Simulation summary

PBEsol gives Hf<sub>3</sub>IrAu<sub>2</sub>Al<sub>3</sub> (#189) (at 12 GPa) an average volume per atom of 16 A^3/atom.

r2SCAN predicts that YZr<sub>2</sub>N<sub>3</sub> (#139) has an average volume per atom of 13 A^3/atom.

rMS-RPBEl gives Y<sub>3</sub>Ta<sub>2</sub>N<sub>5</sub>O<sub>2</sub> (#139) an average volume per atom of 13 A^3/atom.

PBEsol predicts that NaAuSe<sub>2</sub> (#12) has an average volume per atom of 26 A^3/atom. When NaAuSe2 (P21/c) is measured, the volume is 23.74 Å³/atom (diffraction).

PET-OMat-S (machine-learned potential) gives FeCoPtAu<sub>5</sub> (#25) an average volume per atom of 16 A^3/atom.

PBEsol predicts that CaFeIrGe<sub>2</sub> (#22) (I-4m2 order) (remark: doubtful: it relaxed to a cell whose proportions differ from the given one's by over 8%) has an average volume per atom of 17 A^3/atom.

PBEsol predicts that barium zinc oxide (#129) has an average volume per atom of 15 A^3/atom. Experimentally, BaZnO2 (P3121) has a volume of 16.84 Å³/atom (diffraction).

PET-OMAD-S (machine-learned potential) predicts that GaB<sub>5</sub>N<sub>3</sub>P<sub>3</sub> (#8) has an average volume per atom of 9 A^3/atom.

r²SCAN+D3(BJ) gives SnZrSe<sub>2</sub>Te<sub>2</sub> (#8) an average volume per atom of 30 A^3/atom.

r2SCAN gives Nb<sub>2</sub>Mo<sub>5</sub>W<sub>5</sub> (#13) (+0.5% biaxial strain in the (001) plane) an average volume per atom of 16 A^3/atom.

PBEsol predicts that NbMnFe (Imma) (+1% uniaxial strain along [100]) has an average volume per atom of 13 A^3/atom.

r2SCAN predicts that Li<sub>2</sub>NbF<sub>6</sub> (#149) has an average volume per atom of 11 A^3/atom. Experimentally, Li2NbF6 (P-31m) has a volume of 10.95 Å³/atom (diffraction).